cubic Cs2AgRhF6 (Fm-3m) by r2SCAN => volume 17 Å³ per atom
orthorhombic MoPd5 (Cmmm) by HSE06 => volume 15 Å³ per atom
La2FeCoO6 (R-3) by r2SCAN => largest on-site spin moment 3.880 Bohr magnetons
LaGaAl (P-6m2) by r2SCAN => electrical resistivity at 300 K 43 μΩ-cm
CaAgAsO4 (I-4) by MACE-MPA-0 (machine-learned potential) (remark: without LO-TO splitting) => highest optical phonon frequency at Γ 773 cm⁻¹
tetragonal TiIrCuAl6 (P4mm) by PET-OMat-S (machine-learned potential) => volume 18 Å³ per atom
tetragonal Ba2RuRhGe2 (P-4m2) by LDA => DOS within ~0.2 eV of EF 0.598 states/eV per atom
hexagonal Zr4InSiN2 (P-6m2) by PBEsol => frequency of the lowest Γ-point optical mode (negative values denote imaginary frequencies) 75.80 cm⁻¹, basal-plane resistivity due to electron-phonon scattering at room temperature 26.80 μΩ-cm, ρc (phonon-limited, 300 K) 59.84 μΩ-cm, λ 0.468, mean free path le of conduction electrons at room temperature 5.495 nm
orthorhombic Y2PdNiAl4 (Amm2) by HSEsol => calculated band-gap energy 0.0 eV
AlInSe4 (C2/m) by r2SCAN+rVV10 => volume 24 Å³ per atom
tetragonal Mg5S4Te (I-4) by r2SCAN => enthalpy of formation -1.5 eV/atom
monoclinic RbTlSb2S4 (C2) by HSE06 (remark: doubtful: it relaxed to a cell whose proportions differ from the given one's by over 8%; without LO-TO splitting) => highest optical phonon frequency at Γ 348 cm⁻¹
TiCr2 (Fd-3m), +3% biaxial strain in the (001) plane by MACE-MPA-0 (machine-learned potential) (remark: without LO-TO splitting) => highest optical phonon frequency at Γ 353 cm⁻¹
monoclinic Hf3ZrTa2N6 (C2) by r2SCAN (remark: doubtful: the cell and its end members may not have kept one structure) => enthalpy of mixing ΔH_mix from the Immm end members Hf2TaN3 and Zr2TaN3 -3.126 meV/atom
rhombohedral Sr2CuO2Cl (R-3m) by HSE06 => calculated band-gap energy 4.2 eV
tetragonal CuInSiSe4 (I-4) by MACE-MPA-0 (machine-learned potential) => enthalpy of formation -0.4 eV/atom
tetragonal Sc3Ru2Ni (P4/mmm) by SevenNet-0 (machine-learned potential) (remark: without LO-TO splitting) => highest optical phonon frequency at Γ 247 cm⁻¹
monoclinic TiPt2S3Se3 (Cm) by r2SCAN+D3(BJ) (remark: without LO-TO splitting) => highest optical phonon frequency at Γ 398 cm⁻¹
B3As2Sb (I-4m2) by PBEsol on HSE06 bands+SOC => hole mobility within the (001) plane at room temperature 4504 cm²/Vs, μh along c at room temperature 4981 cm²/Vs, average hole drift mobility in the plane of strain at room temperature 4504 cm²/Vs, component of the hole mobility tensor normal to the strained plane at room temperature 4981 cm²/Vs
trigonal InGaAsBi (P3m1) by rMS-RPBEl => volume 31 Å³ per atom
trigonal MnNiPdSe6 (P312) by rev-vdW-DF2 (remark: not the ground state) => DOS within ~0.2 eV of EF 0.452 states/eV per atom, degree of spin polarisation around EF -7.34 %, largest on-site spin moment 2.747 Bohr magnetons
Rh2CuGe (Fm-3m) by PBEsol => DOS within ~0.2 eV of EF 0.386 states/eV per atom, Fermi velocity averaged over the Fermi surface 5.152 10⁵ m/s
A-type yttrium sesquioxide by r2SCAN => volume 14 Å³ per atom [expt.: Y2O3 (Ia-3): volume = 15.07 Å³/atom (298 K, diffraction)]
half-Heusler TiPtGe by PET-OMat-S (machine-learned potential) (remark: without LO-TO splitting) => highest optical phonon frequency at Γ 235 cm⁻¹
Ba3V2O8 (R-3m), -1.5% biaxial strain in the (0001) plane, other dimensions held by PBEsol (remark: without LO-TO splitting) => highest optical phonon frequency at Γ 868 cm⁻¹
trigonal Ba3Sc2ZrO9 (P-3m1), +1.5% biaxial strain in the (11-20) plane by MACE-MPA-0 (machine-learned potential) (remark: without LO-TO splitting) => highest optical phonon frequency at Γ 641 cm⁻¹
monoclinic Mg4TaNbN6 (Cm) by mBJ => calculated smallest direct gap 3.592 eV
zinc blende beryllium selenide (F-43m), +0.8% biaxial strain in the (110) plane by PBEsol on HSE06 bands+SOC => orientation-averaged electron mobility at room temperature 442.7 cm²/Vs, average electron mobility μe parallel to the strain plane at room temperature 462.4 cm²/Vs, electron drift mobility at room temperature, perpendicular to the strain plane 403.3 cm²/Vs, hole mobility at room temperature averaged over x, y and z 254.3 cm²/Vs, average hole drift mobility in the plane of strain at room temperature 181.8 cm²/Vs, component of the hole mobility tensor normal to the strained plane at room temperature 399.5 cm²/Vs
orthorhombic zirconium orthogermanate (ZrGeO4) (Cmmm), +3% biaxial strain in the (001) plane by MS2 => calculated smallest direct gap 1.665 eV
tetragonal HfTa2Ru3 (P4/mmm), on the lattice of HfZr2Ru3 by r2SCAN => ⟨dNN⟩ 2.799 Å, ⟨dNN⟩ (Ta site, 8-fold coordination) 2.788 Å
Ni2Sn (Fd-3m) by HSE06 => volume 14 Å³ per atom
trigonal Hg2Zn4SeTe5 (P3m1) by r2SCAN => D_calc 6.414 g cm⁻³, ⟨dNN⟩ 2.646 Å, a 4.372 Å, cell parameter along the c axis 21.57 Å, ⟨dNN⟩ (Hg site, 4-fold coordination) 2.790 Å